First-principles data

AlIn3O6 in R3, +1.6% biaxial strain in the (0001) plane / GW (G₀W₀@PBE) / computed smallest direct gap: 2.743 eV
hexagonal CdTe / GGA-PBE / bulk modulus K: 37 GPa; vs measured: CdTe (zincblende, F-43m): bulk modulus = 42 GPa
NiFe in C2/m, +1.6% uniaxial strain along [001] / revTPSS / magnetization M: 1.67 μB/atom; vs measured: unstrained NiFe (alloy, Fm-3m): saturation moment per atom = 1.64 μB (magnetic induction)
TaNbCN in R3m, no. 160 / revTPSS (remark: doubtful: it includes the strain energy of another functional's geometry) / ΔH_f: -0.91 eV per atom
La2Ti2O7 pyrochlore, (110) biaxial strain, ε = +3% / r²SCAN / computed smallest direct gap: 3.080 eV; vs measured: unstrained La2Ti2O7 (monoclinic perovskite, P21): band gap = 3.8 eV
NiAgCu2 in P-3m1, no. 164 / GGA-PBEsol / ΔH_f: 0.13 eV per atom
Hf3TiN4 in Pm-3m, no. 221 / revPBE / V/N: 11.4 Å^3/atom
MgFe2O4 in I41/amd, no. 141, [100] axis strained uniaxially by -2.4% / GGA-PBEsol / lattice constant c: 8.718 Å / ρ: 4.475 g/cc / nearest-neighbor distance averaged over all atoms: 1.982 Å / shortest center-to-vertex distance in the O coordination polyhedron: 1.973 Å / largest O–ligand distance in the first coordination shell: 2.067 Å / average lateral strain: 0.699 %; vs measured: unstrained MgFe2O4 (spinel, Fd-3m): density = 4.52 g/cm³ (given as specific gravity)
Zr2Ti3N5 in C2/m, no. 12, [001] axis strained uniaxially by +3% / r²SCAN / V/N: 10.8 Å^3/atom
RuCoIrPtSi8 in Pmm2, no. 25, (001) biaxial strain, ε = -2.4% / PET-OMat-S (machine-learned potential) / total energy per atom referenced to zero strain: 10.53 meV/atom / mean in-plane normal stress in the tension-positive convention: -4.548 GPa
ZrGeO4 in P4/nbm, no. 125 / MACE-MPA-0+D3(BJ) (machine-learned potential) / ΔH_f: -2.73 eV per atom
CaPbZr2O6 in Pmm2, no. 25 / HSE06@PBE / computed smallest direct gap: 4.761 eV
Si2CGe in R3m, no. 160, (0001) biaxial strain, ε = +0.8% / GGA-PBE (remark: doubtful) / total energy per atom referenced to zero strain: 0.312 meV/atom
CoNiCu4 in R-3m, no. 166 / r²SCAN (remark: doubtful: it includes the strain energy of another functional's geometry) / ΔH_f: 0.55 eV per atom
NbW2MoSe8 in Pmm2, no. 25, [001] axis strained uniaxially by -1.5% / LDA (remark: doubtful) / density of states within about 0.4 eV of the Fermi energy: 0.266 states/eV per atom
YAg2AlH8 in I-4, no. 82 / PET-MAD-S 1.6 (machine-learned potential) / wavenumber of the lowest-lying optical phonon at the Brillouin zone centre (negative if imaginary): 53.47 1/cm
3R-GaSe / PBE+D3(BJ) (remark: doubtful) / total (electronic + ionic) dielectric constant: 10.4; vs measured: GaSe (phase not stated): static permittivity = 10.6 (in the basal plane)
In2GeHfO7 in Cm, no. 8 / LDA (remark: doubtful) / directional harmonic mean hole mass ⟨1/m_h*⟩⁻¹: 2.963 m₀
2H-WSSe in P63mc / HSEsol / computed bandgap energy: 1.31 eV; vs measured: WSSe (P3m1): optical gap = 1.84 eV (film, 1 layer, photoluminescence band centre)
GeBiSb3Te7 in P3m1, no. 156 / HSE (remark: doubtful: the step to a band edge, which was taken from another method's bands, may not hold here) / computed bandgap energy: 0.44 eV
Sr2CdAlBi4 in I-4m2, no. 119, (001) biaxial strain, ε = -1.5% / PBE+D4 / density of states within about 0.2 eV of the Fermi energy: 0.239 states/eV per atom
AlGaN2 in R3m, no. 160 / GGA-PBEsol / computed bandgap energy: 2.48 eV
hunchunite (Au2Pb) / revTPSS / computed bandgap energy: 0.00 eV; vs measured: band gap = 0 eV (a metal, no gap)
WVN2 in P4/mmm, no. 123 / GGA-PBE / ρ: 11.29 g/cc / nearest-neighbor distance averaged over all atoms: 2.120 Å / a-axis length: 3.020 Å / lattice constant c: 4.240 Å / mean distance between the tungsten site and the 6 closest atoms: 2.130 Å